First-principles data

Ti6Ga2N (titanium gallium nitride) (P4/mmm), point defect B_i×, 36-atom simulation cell by r²SCAN → D(E) averaged from about 0.4 eV below to about 0.4 eV above EF 0.900 states/eV per atom
Ir-Rh-In compound IrRh2In4 (R-3m) by r²SCAN → D(E) averaged from about 0.2 eV below to about 0.2 eV above EF 0.487 states/eV per atom
Ru-Rh compound Ru5Rh (R32), (10-10)-oriented surface, film thickness 5.4 Å by HISS → D(E) averaged from about 0.2 eV below to about 0.2 eV above EF 0.817 states/eV per atom
MgCu2In2S5 (Cm), (010) surface, 7.9 Å film by HLE16 → ionization potential (IP) 6.42 eV
MgAl2Se4 (magnesium aluminum selenide) (P-42m), point defect Ga_Al, 1/8 substitution by PBEsol → substitutional energy 0.68 eV
RuTlTeO6 (P312), neutral O vacancy, 27-atom cell, from the pure elements by HSE06 (remark: doubtful: it includes the strain energy of another functional's geometry) → formation energy E_f 2.03 eV
ZnGeAs2 (P-4m2), Sn substituting for Ge, 1 in 8 by PBEsol → D(E) averaged from about 0.4 eV below to about 0.4 eV above EF 0.076 states/eV per atom
Pt-Cu compound PtCu5 (P4/mmm) by r²SCAN → D(E) averaged from about 0.4 eV below to about 0.4 eV above EF 0.349 states/eV per atom
YCuBC (P4/nmm) by PBEsol → ΔHf -0.39 eV atom⁻¹
Ce-Rh-Pb compound CeRhPb (P-62m) by r²SCAN → D(E) averaged from about 0.2 eV below to about 0.2 eV above EF 1.402 states/eV per atom, spin polarization near the Fermi level 52.49 %, largest single-site spin moment (m_max) 0.714 μ_B
Cs2AgAs (cesium silver arsenide) (Cmcm), point defect Cs_i×, 32-atom cell, chemical potentials of the pure elements by WC (remark: doubtful: it includes the strain energy of another functional's geometry) → formation energy E_f 1.57 eV
TiMnRhGe (titanium manganese rhodium germanide) (F-43m), (110)-oriented surface, film thickness 6.3 Å by PBEsol → average nearest-neighbor distance ⟨dNN⟩ 2.503 Å, separation of the film's two opposite outermost atomic planes 4.439 Å, shortest interatomic distance 2.463 Å
Pd-Cu-Ga compound PdCuGa (I4mm) by PET-MAD-S 1.6 (machine-learned potential) → ΔHf -0.36 eV atom⁻¹
Fe-Ni compound Fe4Ni3 (R3m), (11-20)-oriented surface, film thickness 6.2 Å by LDA (remark: doubtful: it includes the strain energy of another functional's geometry) → surface energy γ 3.23 J/m^2
PbSn5Te6 (lead tin telluride) (C2/m), (010)-oriented surface, film thickness 20.1 Å by SCAN → conduction band minimum below the vacuum level 4.33 eV
Pd-Cu-Sn compound Pd4Cu3Sn2 (C2/m) by PBEsol → Debye temperature from elastic wave velocities 288.9 K
Ru-Cu-Rh-Al compound Ru6CuRhAl16 (C2/m) by MACE-MPA-0 (machine-learned potential) → ΔHf -0.61 eV atom⁻¹
Mn-Fe-Ni compound Mn4FeNi5 (P4/mmm) by HSE06 → net magnetic moment μ 2.40 μ_B/atom
Na3Ba3As2Bi(10-10) slab (P-62m), film thickness 21.2 Å by r²SCAN → conduction band minimum below the vacuum level 1.46 eV
θ-CuAl2 by MS1 → power reflection coefficient at 589 nm 71.60 %, index of refraction at 589 nm 3.396, extinction coefficient at 589 nm 5.339, index of refraction at 193 nm 0.541, extinction coefficient at 193 nm 2.158
Ta-Co-Al compound TaCo6Al5 (Cmmm), point defect V_Al× (site 3 of 3), 36-atom simulation cell by PBEsol → average nearest-neighbor outward relaxation at the defect site -0.002 Å, maximum host-atom displacement Δr_max 0.039 Å
MoTe2 (molybdenum telluride) (P6_3mc), freestanding sheet, N = 3 layers by rVV10 (remark: doubtful) → conduction band minimum below the vacuum level 4.02 eV [experiment: MoTe2 (P63/mmc): electron affinity = 4.14 eV (film, 5.6 nm, UPS valence edge combined with the Tauc gap)]
Hf-Ir-Au-Al compound Hf3IrAu2Al3 (P-62m), (10-10)-oriented surface, film thickness 5.8 Å by HISS (remark: doubtful: it includes the strain energy of another functional's geometry) → surface energy γ 2.20 J/m^2
FeRh2Sn (I4/mmm) by PBEsol → D(E) averaged from about 0.2 eV below to about 0.2 eV above EF 0.796 states/eV per atom, mean carrier speed at the Fermi energy 2.891 10⁵ m/s, spin polarization near the Fermi level -60.57 %, largest single-site spin moment (m_max) 3.101 μ_B
Ta-Co-Ag compound TaCo4Ag (F-43m) by PBEsol → D(E) averaged from about 0.4 eV below to about 0.4 eV above EF 1.291 states/eV per atom, spin polarization near the Fermi level -46.50 %, largest single-site spin moment (m_max) 0.837 μ_B
Cd3Zn4Se7 (cadmium zinc selenide) (R3), point defect O_i×, 28-atom simulation cell by mBEEF → calculated largest energy gap near the Fermi level 1.599 eV, calculated HOMO-LUMO energy gap ΔEHL 1.599 eV
Ba-Au-Cu compound Ba3Au4Cu2 (C2/m), (010)-oriented surface, film thickness 4.6 Å by r²SCAN → D(E) averaged from about 0.2 eV below to about 0.2 eV above EF 0.424 states/eV per atom
W2MoVO8 (tungsten molybdenum vanadium oxide) (Cmmm) by PBEsol (remark: doubtful) → volume per atom 10.7 Å3/atom
HfTa2WC4 (hafnium tantalum tungsten carbide) (Cm) by PBEsol → volume per atom 11.0 Å3/atom
cubic antiperovskite SnSr3O, point defect Si_Sn, 1/7 substitution by HSE06 (remark: doubtful: it includes the strain energy of another functional's geometry) → substitutional energy 1.16 eV
Ca3Al2O6 (calcium aluminum oxide) (I4/mmm), (101)-oriented surface, film thickness 3.6 Å by rigid-ion Morse (force field) → surface energy γ 1.21 J/m^2
Al5N4As (Cm), Sn substituting for Al (next to 4 N), 1 in 15 by r2SCAN+SOC (remark: doubtful: it includes the strain energy of another functional's geometry) → substitutional energy 4.57 eV